GeC3O8 (space group No. 5) by PBEsol -> formation energy per atom -1.13 eV atom⁻¹
Cs2NaYCl6 (space group Fm-3m) by PBE -> K0 18 GPa
In3GaTe2Se2, 2D sheet, uniaxial strain εyy = -2%, y in-plane and ⊥ shortest lattice vector by PBE+D3 (remark: doubtful) -> electron affinity χ 4.26 eV
K5NaTe3 (space group No. 189) by vdW-DF2 -> formation energy per atom -1.03 eV atom⁻¹
PbGa5P4 (space group No. 160) by RPBE -> electronic density of states near the Fermi level (within about 0.2 eV) 0.116 states/eV per atom
Pb3HgMgTe5 (space group No. 160) by PBE -> V/N 32.4 Å^3/atom
Nb2Al3C4 (space group P63/mmc) by SevenNet-l3i5 (machine-learned potential) -> V/N 11.4 Å^3/atom
TaN (space group No. 186), with the lattice vectors of WN by PBEsol -> C11 527.5 GPa, C12 214.5 GPa, C13 257.0 GPa, C33 792.3 GPa, C44 -5.41 GPa
OsSb2 (space group No. 58), uniaxial ε_[100] = +2%, ε⊥ = 0 by PBEsol (remark: doubtful: the gap is so narrow that the bands may be inverted) -> hole eff. mass (directional harmonic avg.) 0.417 m0
Al2PAs (space group No. 160) by MACE-MPA-0+D3(BJ) (machine-learned potential) -> V/N 21.4 Å^3/atom
Ti7NiSi8 (space group No. 8), biaxially strained by -3% in the (001) plane by PBE -> distance from silicon to the furthest atom in its first coordination sphere 3.172 Å, perpendicular strain ε⊥ along the (001) normal 3.857 %
EuTiO3 (space group No. 221) by PBEsol -> V/N 11.7 Å^3/atom; vs expt.: volume 11.91 Å³/atom (diffraction)